Computed values

Within GGA-PBEsol, Al4Se5S [P1] is found to have a calculated band gap of 1.9 eV.
MgLiCuSnS4 [I-4] (+2% biaxial strain in the (001) plane) was studied in r²SCAN, where its calculated band gap equals 1.2 eV.
CaCu2GeSi [I4mm] was studied in OFR2, where its calculated band gap equals 0.0 eV.
Within evGW0@r2SCAN, Mg2STe [P3m1] is found to have a calculated band gap of 3.3 eV.
Cd4SSe2Te [P-4m2] was studied in GGA-PBEsol, where its calculated band gap equals 0.4 eV.
Within r2SCAN50, zincblende magnesium telluride (+6.75% shear strain between [001] and [110]) is found to have a calculated band gap of 5.2 eV. Experiment gives unstrained MgTe (F-43m) a band gap of 3.5 eV (quoted in the Experimental column of Table 1).
CaZnAsN [P4/nmm] (on the lattice of CaNiAsN) was studied in HSE03, where its calculated band gap equals 0.0 eV.
SiGe [Imm2] (-0.8% biaxial strain in the (001) plane) was studied in GGA-PBEsol, where its calculated band gap equals 0.0 eV. Measurements on Si0.5Ge0.5 (alloy, amorphous) find an optical gap of 1.45 eV (film, hydrogenated a-Si,Ge:H, about 50 at.% Ge, glow discharge, Tauc plot).
Within HSE03+SOC, TiTaCr4 [F-43m] (+1% biaxial strain in the (110) plane) is found to have a calculated band gap of 0.0 eV.
Within optB86b-vdW, Pb3SSe2 [I4/mmm] is found to have a calculated band gap of 0.3 eV.
Within HSE, MnFe2Ga3 [Cmmm] is found to have a calculated band gap of 0.0 eV.
AlB2-type zirconium boride was studied in MS1, where its calculated band gap equals 0.0 eV.
Within GGA-PBEsol, Cu5Sn [R32] (on the lattice of Cu5Ge) is found to have a calculated band gap of 0.0 eV. As measured, unstrained Cu5Sn (phase not stated) has a band gap of 0 eV (metallic, no gap).
Within GGA-PBEsol, NaBaAgPbSe4 [I-4] is found to have a calculated band gap of 0.2 eV.
Mg2ZnIn [Cmmm] (on the lattice of Mg2AuIn) was studied in HSE, where its calculated band gap equals 0.0 eV.
Within B3LYP, NaGaAs [C2/m] is found to have a calculated band gap of 0.9 eV.
Within HISS, Pb3ZnSn2Te6 [Amm2] (on the lattice of Pb3CdSn2Te6) (remark: doubtful) is found to have a calculated band gap of 0.5 eV.
Within GGA-PBEsol, CGe3Si [Imm2] is found to have a calculated band gap of 0.0 eV.
Within HSE12s, SrCa3Ge4 [Cm] (+2% uniaxial strain along [100]) is found to have a calculated band gap of 0.0 eV.
Within HSE, fergusonite lutetium orthotantalate [C2/c] (-1% uniaxial strain along [001]) is found to have a calculated band gap of 5.7 eV.
CsKCd2OSe2 [Cm] was studied in HSE, where its calculated band gap equals 2.4 eV.
TiMnSn2O8 [Immm] was studied in r2SCAN+rVV10, where its calculated band gap equals 0.8 eV.
Within r2SCAN+rVV10+SOC, Zr2PbAsTe2 [P-4m2] is found to have a calculated band gap of 0.0 eV.
KCaBr3 [Cmcm] was studied in SCAN, where its calculated band gap equals 5.1 eV.